trigonal Fe2Ni [P-3m1, No. 164] was studied in MEAM (force field), where its energy per atom referenced to the I4/mmm structure equals 53.19 meV per atom.
monoclinic SnGe2Se3 [C2/m, No. 12] (biaxially strained by +2.25% in the (010) plane) was studied in DFT-LDA, where its computed band-gap energy equals 0.0 eV.
Within DFT (PBEsol), an atomically thin sheet of WTe2 is found to have a unit-cell parameter a of 3.488 Å, a mean nearest-neighbour distance of 2.708 Å, a thickness t measured between outermost atomic centres of 3.622 Å, a d_min(W–first shell) of 2.708 Å and a d_max from W to its first coordination shell of 2.708 Å.
zinc-blende CdTe was studied in revPBE+D3(BJ), where its computed band-gap energy equals 0.8 eV. In experiments on it, the band gap is 1.47 eV (zinc blende, 298 K).
Ga6PAs2Sb3 [P3m1] was studied in r2SCAN meta-GGA (remark: without LO-TO splitting), where its top zone-centre optical mode equals 349 cm^-1.
KRbMn2F6 [Fm-3m] was studied in DFT (PBEsol), where its computed band-gap energy equals 2.5 eV.
Within r2SCAN+rVV10, hexagonal MoSeTe [P-6m2, No. 187] (remark: doubtful: it includes the strain energy of another functional's geometry) is found to have a ΔEf of -0.5 eV/atom.
Within r2SCAN meta-GGA, orthorhombic In2AlAsSb2 [Imm2, No. 44] (at 1.5 gigapascals) is found to have a computed minimum vertical band gap of 0.565 eV.
orthorhombic MgFeF4 [Cmmm, No. 65] (uniaxial strain ε = -0.75% along [001]) was studied in rSCAN, where its magnetization M equals 0.7 μB/atom.
Within EAM (force field), B11 TiAg (at 3 gigapascals) is found to have a mean atomic volume of 17 Å3/atom. In experiments on TiAg (P4/mmm) at ambient pressure, the volume is 17.17 Å³/atom (diffraction).
Within PET-OMat-S (machine-learned potential), Cd2SSe [R-3m] (+1.6% biaxial strain in the (0001) plane) is found to have a mean atomic volume of 23 Å3/atom.
monoclinic YAlO3 [C2/m, No. 12] was studied in MACE-MPA-0 (machine-learned potential), where its mean atomic volume equals 12 Å3/atom. When YAlO3 (P63/mmc) is measured, the volume is 12.34 Å³/atom (diffraction).